First-principles data

Task: estimate the optB88-vdW result for Ta2NbMo4 in Fmm2.
Answer: DOS near E_F (about ±0.4 eV) 0.674 states/eV per atom

Q: What does DFT (LDA) give for neutral v_Cr in HfZrCrN3 in P3m1 (calculated in a cell of 24 atoms)?
A: The DOS near E_F (about ±0.4 eV) is 0.295 states/eV per atom, the spin polarization P close to the Fermi level is -17.84 %, the total spin moment per cell is 4.876 μB and the largest local magnetic moment (spin contribution) is 1.726 μB.

Q: What does DFT-PBE give for Sb_Te in CuBiOTe in P4/nmm (1 out of 8)?
A: The DOS near E_F (about ±0.4 eV) is 0.180 states/eV per atom.

Task: estimate the DFT-r2SCAN result for Ga_Si (9-fold site) in HfReSi in P-62m (Ga doping level: 16.7%).
Answer: DOS near E_F (about ±0.4 eV) 0.354 states/eV per atom

Task: estimate the DFT-PBEsol result for a neutral Ti-on-Zr antisite in ZrTi2N3 in I4/mmm (30-atom cell).
Answer: DOS near E_F (about ±0.4 eV) 0.407 states/eV per atom

Q: What does DFT-PBE give for TaVN2 in P-6?
A: The DOS near E_F (about ±0.4 eV) is 0.242 states/eV per atom.

Q: What does DFT (LDA) give for neutral v_Co (site 2 of 2) in Co3NiSi8 in C2/m (calculated in a cell of 36 atoms)?
A: The DOS near E_F (about ±0.4 eV) is 0.251 states/eV per atom.

Q: What does DFT-PBE give for a neutral Hf vacancy (site 1 of 2) in Hf2TiN3 in C2/m (36-atom cell)?
A: The DOS near E_F (about ±0.4 eV) is 0.336 states/eV per atom.

Q: What does DFT-PBEsol give for Se_S in NbPbS2 in P6_3/mmc (Se doping level: 25%) (remark: doubtful)?
A: The DOS near E_F (about ±0.4 eV) is 0.329 states/eV per atom.

Task: estimate the DFT-PBE result for In3GaSe2S4 in P1 (remark: doubtful).
Answer: DOS near E_F (about ±0.4 eV) 0.025 states/eV per atom

Task: estimate the DFT-PBE result for Pd4SiGe3 in R3 (remark: doubtful: the average over energy may be far from the value at the Fermi level itself, and can even change the other way).
Answer: DOS near E_F (about ±0.4 eV) 0.377 states/eV per atom

Q: What does DFT-PBEsol give for AlB2-type NbB2 in P6/mmm?
A: The DOS near E_F (about ±0.4 eV) is 0.329 states/eV per atom.

Q: What does DFT-PBEsol give for neutral v_O (site 4 of 4) in Ba3TaTi2O9 in P4/mmm (calculated in a cell of 30 atoms)?
A: The DOS near E_F (about ±0.4 eV) is 0.324 states/eV per atom.

Q: What does DFT-PBE give for rhombohedral BiFeO3 in R3c (remark: not the ground state)?
A: The DOS near E_F (about ±0.4 eV) is 0.581 states/eV per atom, the spin polarization P close to the Fermi level is -51.70 % and the largest local magnetic moment (spin contribution) is 3.236 μB.
When it is measured, the ordered moment is 4.11 μB (rhombohedrally distorted perovskite, single crystal, for Fe).

Task: estimate the PW91 result for C15b Laves phase MgCu4Sn.
Answer: DOS near E_F (about ±0.4 eV) 0.190 states/eV per atom

Task: estimate the AM05 result for Cu substituting for Au in Nb3Au in Pm-3n (1 in 8).
Answer: DOS near E_F (about ±0.4 eV) 1.154 states/eV per atom